DFT results

crystal, symmetry, functional, remark, result, measured
InTaF3, Cmm2, r2SCAN, the magnetic order is undecided, largest local moment 0.15 μ_B; saturation magnetic polarisation Js 0.01 T; Fermi-level spin polarization magnitude 4 %; energy of the lowest non-ferromagnetic order relative to the ferromagnetic state 1 meV per magnetic atom, -
Zr3VO, "Pm-3m, cubic", r2SCAN, -, largest local moment 1.89 μ_B; saturation magnetic polarisation Js 0.00 T; Fermi-level spin polarization magnitude 0.00 %; energy of the lowest non-ferromagnetic order relative to the ferromagnetic state -37 meV per magnetic atom, -
Sc2Co2NiCuIn2, "P-4m2, tetragonal", r2SCAN, -, largest local moment 1.50 μ_B; saturation magnetic polarisation Js 0.00 T; Fermi-level spin polarization magnitude 0.00 %; energy of the lowest non-ferromagnetic order relative to the ferromagnetic state -5 meV per magnetic atom, -
Ni2PtO4, "Imma, orthorhombic", r2SCAN+U, -, largest local moment 1.67 μ_B; saturation magnetic polarisation Js 0.00 T; energy of the lowest non-ferromagnetic order relative to the ferromagnetic state -30 meV per magnetic atom, -
YZn2MoO6, "I41/acd, tetragonal", r2SCAN, the magnetic order is undecided, largest local moment 0.49 μ_B; saturation magnetic polarisation Js 0.00 T; energy of the lowest non-ferromagnetic order relative to the ferromagnetic state 0.0 meV per magnetic atom, -
Sc6AgGaC2, Fm-3m, PBEsol, -, largest local moment 0.12 μ_B; saturation magnetic polarisation Js 0.11 T; Fermi-level spin polarization magnitude 57 %; energy of the lowest non-ferromagnetic order relative to the ferromagnetic state 5 meV per magnetic atom, -
AcFeNiGe2, I-4m2, r2SCAN, -, largest local moment 2.63 μ_B; saturation magnetic polarisation Js 0.00 T; Fermi-level spin polarization magnitude 0.00 %; energy of the lowest non-ferromagnetic order relative to the ferromagnetic state -27 meV per magnetic atom, -
Ti2FeRh4AlB2, "P4/mbm, tetragonal", r2SCAN, the magnetic order is undecided, largest local moment 0.89 μ_B; saturation magnetic polarisation Js 0.03 T; Fermi-level spin polarization magnitude 32 %; energy of the lowest non-ferromagnetic order relative to the ferromagnetic state 2.4 meV per magnetic atom, -
FePd6Ag, Fm-3m, r2SCAN, -, largest local moment 3.59 μ_B; saturation magnetic polarisation Js 0.52 T; Fermi-level spin polarization magnitude 55 %; energy of the lowest non-ferromagnetic order relative to the ferromagnetic state 88 meV per magnetic atom, -
Ba2Fe3O7, R3m, r2SCAN, -, largest local moment 3.48 μ_B; saturation magnetic polarisation Js 0.00 T; energy of the lowest non-ferromagnetic order relative to the ferromagnetic state -461 meV per magnetic atom, -
FeTa3N6, "P-1, triclinic", r2SCAN, -, largest local moment 3.46 μ_B; saturation magnetic polarisation Js 0.00 T; energy of the lowest non-ferromagnetic order relative to the ferromagnetic state -151 meV per magnetic atom, -
MnIr2O5, "C2/m, monoclinic", r2SCAN+U, the magnetic order is undecided, largest local moment 3.95 μ_B; saturation magnetic polarisation Js 0.47 T; Fermi-level spin polarization magnitude 33 %; energy of the lowest non-ferromagnetic order relative to the ferromagnetic state 2 meV per magnetic atom, -
NbTeF2, "P2/m, monoclinic", r2SCAN+rVV10, -, largest local moment 0.41 μ_B; saturation magnetic polarisation Js 0.00 T; Fermi-level spin polarization magnitude 0.00 %; energy of the lowest non-ferromagnetic order relative to the ferromagnetic state -8 meV per magnetic atom, -
V3As2Se3, "P-1, triclinic", r2SCAN+rVV10, -, largest local moment 1.70 μ_B; saturation magnetic polarisation Js 0.00 T; Fermi-level spin polarization magnitude 0.00 %; energy of the lowest non-ferromagnetic order relative to the ferromagnetic state -18 meV per magnetic atom, -
TiNb4Se8, "P63/mmc, hexagonal", r2SCAN+rVV10, the magnetic order is undecided, largest local moment 0.49 μ_B; saturation magnetic polarisation Js 0.00 T; Fermi-level spin polarization magnitude 0.00 %, -
Y2Mn2O5, Cmcm, r2SCAN+U, -, largest local moment 4.12 μ_B; saturation magnetic polarisation Js 0.00 T; energy of the lowest non-ferromagnetic order relative to the ferromagnetic state -25 meV per magnetic atom, -
trirutile Ta2VO6, -, r2SCAN+U, -, largest local moment 2.15 μ_B; saturation magnetic polarisation Js 0.00 T; energy of the lowest non-ferromagnetic order relative to the ferromagnetic state -10 meV per magnetic atom, -
Mg3Ti2VN6, "C2/m, monoclinic", r2SCAN, -, largest local moment 0.70 μ_B; saturation magnetic polarisation Js 0.00 T; Fermi-level spin polarization magnitude 0.00 %; energy of the lowest non-ferromagnetic order relative to the ferromagnetic state -7 meV per magnetic atom, -
Ti2WO6, "Pmn21, orthorhombic", r2SCAN+U, -, largest local moment 0.84 μ_B; saturation magnetic polarisation Js 0.00 T; energy of the lowest non-ferromagnetic order relative to the ferromagnetic state -137 meV per magnetic atom, -
Cu5Al3Cr2O10, C2/m, r2SCAN+U, -, largest local moment 2.41 μ_B; saturation magnetic polarisation Js 0.00 T; energy of the lowest non-ferromagnetic order relative to the ferromagnetic state -30 meV per magnetic atom, -
rocksalt CrN, "Fm-3m, cubic", r2SCAN, -, largest local moment 2.33 μ_B; saturation magnetic polarisation Js 0.00 T; energy of the lowest non-ferromagnetic order relative to the ferromagnetic state -249 meV per magnetic atom, "ordered moment 2.4 μB (for Cr, in the orthorhombic phase below the Néel point, by neutron diffraction)"
BaFePdAs2, "P3m1, trigonal", r2SCAN, -, largest local moment 3.15 μ_B; saturation magnetic polarisation Js 0.00 T; Fermi-level spin polarization magnitude 0.00 %; energy of the lowest non-ferromagnetic order relative to the ferromagnetic state -215 meV per magnetic atom, -
Rb4Ba6Ni5Ir5O30, P-3m1, r2SCAN, the magnetic order is undecided, largest local moment 1.78 μ_B; saturation magnetic polarisation Js 0.36 T; energy of the lowest non-ferromagnetic order relative to the ferromagnetic state 0.0 meV per magnetic atom, -
HfMo2O6, "P42/mnm, tetragonal", r2SCAN, -, largest local moment 1.13 μ_B; saturation magnetic polarisation Js 0.44 T; Fermi-level spin polarization magnitude 100 %; energy of the lowest non-ferromagnetic order relative to the ferromagnetic state 27 meV per magnetic atom, -